ordered BeSi$_{0.5}$Ge$_{0.5}$P$_{1.5}$Sb$_{0.5}$ in P1, #1 by PBEsol -> ΔH$_f$ -0.19 eV/atom
PbSc$_2$HfO$_6$ in R3, #146 by HISS -> computed lowest direct band-gap energy E$_{dir}$ 4.791 eV
CaFe$_2$Al$_3$ in P4/mmm, #123, [110]–[001] shear strain: +3.38% by HSE06 -> net magnetic moment μ 0.85 μB per atom
CB4Cl6O in R3m by rVV10 (remark: without LO-TO splitting) -> top zone-centre optical mode 2106 cm⁻¹
orthorhombic platinum monogermanide, -0.75% biaxial strain parallel to (100) by PBEsol -> density of states N(E) averaged over approximately E$_F$ ± 0.2 eV 0.237 states/eV per atom, elastic strain energy 1.106 meV atom⁻¹, average of the two in-plane principal stresses (tension taken as positive) -1.523 GPa
ordered Mg$_{0.25}$Zn$_{0.75}$Se$_{0.75}$Te$_{0.25}$ in Amm2, #38, +1.5% biaxial strain parallel to (001) by r2SCAN -> computed lowest direct band-gap energy E$_{dir}$ 1.743 eV
Cu$_2$SnTe$_3$ in Imm2, #44, +3% biaxial strain parallel to (010) by HSE06 -> elastic strain energy 14.78 meV atom⁻¹, average of the two in-plane principal stresses (tension taken as positive) 2.612 GPa
BN in F-43m, +2% uniaxial strain along [001], other dimensions held by PBEsol -> wavenumber of the lowest-lying optical phonon at the Brillouin zone centre (negative if imaginary) 1014 cm⁻¹, direction-averaged optical dielectric constant 4.654, directionally averaged long-wavelength refractive index 2.157, birefringence (n$_e$ − n$_o$) 0.022 [lab value: unstrained BN (cubic, F-43m): electronic permittivity = 4.5 (300 K); unstrained BN (hexagonal layered (hBN), P63/mmc): size of the birefringence = 0.9 (single crystal, at 250 nm, optically negative, imaging spectroscopic ellipsometry); unstrained BN (zincblende, F-43m): refractive index = 2.1 (300 K)]
Ca2MgSe3 in Immm by LAK -> ΔH$_f$ -1.89 eV/atom
Cd2SnGeP4 in I-4 by revTPSS (remark: doubtful: it includes the strain energy of another functional's geometry) -> ΔH$_f$ -0.05 eV/atom
Si3C in R-3m by HSEsol -> computed band gap E$_g$ 0.00 eV
RbMgCsF4 in I4mm by r2SCAN -> volume per atom 17.4 Å³/atom
Ga$_3$BN$_4$ in P6$_3$mc, #186 by PET-MAD-S 1.6 (machine-learned potential) -> direction-averaged lattice contribution to the thermal conductivity at 300 K 69.96 W m-1 K-1, κ$_L$ perpendicular to c at 300 K 63.88 W m-1 K-1, κ$_{ph}$ ∥ c at 300 K 82.11 W m-1 K-1, isotropic average of the lattice thermal conductivity tensor at 300 K in the absence of isotopic disorder 76.27 W m-1 K-1
LaNiGa$_3$ in I4mm, #107 by r2SCAN -> cell parameter a 4.282 Å, lattice constant c 10.22 Å, density ρ 7.210 g/cm3, mean NN distance 2.538 Å
Y$_2$HfIn$_2$ in Immm, #71 by r2SCAN -> density of states N(E) averaged over approximately E$_F$ ± 0.2 eV 1.047 states/eV per atom, direction-averaged Drude plasma frequency 3.131 eV, ρ × λ (directional average) 17.57 10⁻¹⁶ Ω m²
Rb$_2$KCl$_3$ in P-3m1, #164, fixed Rb$_2$KBr$_3$ cell by HSE06+BSE -> ground-state direct-exciton binding energy 1.298 eV, first bright exciton energy E$_X$ 4.509 eV, 589 nm refractive index with excitonic contributions included 1.652
magnesium zirconate (MgZrO$_3$) in R-3, #148 by r2SCAN (remark: doubtful) -> κ$_{ph}$ ∥ c at 300 K 8.933 W m-1 K-1
Ba2SeH2 in P-3m1, at 2 GPa by PBEsol -> wavenumber of the lowest-lying optical phonon at the Brillouin zone centre (negative if imaginary) 75.81 cm⁻¹, direction-averaged optical dielectric constant 4.786, directionally averaged long-wavelength refractive index 2.188, birefringence (n$_e$ − n$_o$) -0.006
Ga$_5$AlP$_2$As$_4$ in R3, #146, [1-100] axis strained uniaxially by +2.4% by GAM -> computed band gap E$_g$ 0.63 eV
BaCdPH in P6$_3$mc, #186, fixed BaCaPH cell by HISS -> computed band gap E$_g$ 1.65 eV
Zr$_3$S$_2$Se$_2$Te$_2$ in P3m1, #156 by r2SCAN+D3(BJ) (remark: without LO-TO splitting) -> top zone-centre optical mode 305 cm⁻¹
rock-salt barium oxide, +2.4% biaxial strain parallel to (001) by EV93 -> computed band gap E$_g$ 2.34 eV [lab value: unstrained BaO (rocksalt, Fm-3m): band gap = 4.0 eV]
WNbGeSi$_3$ in P4/mmm, #123 by PET-OMAD-S (machine-learned potential) -> C$_{44}$ 145.2 GPa, ν (Hill average) 0.207, longitudinal wave speed c$_L$ in a polycrystal 6.490 km/s, v$_t$ (polycrystal) 3.946 km/s, Θ$_D$ (elastic) 535.5 K
MgIn$_2$SnO$_6$ in R3, #146, [1-100] axis strained uniaxially by +0.5% by r2SCAN+D3(BJ) -> computed lowest direct band-gap energy E$_{dir}$ 2.544 eV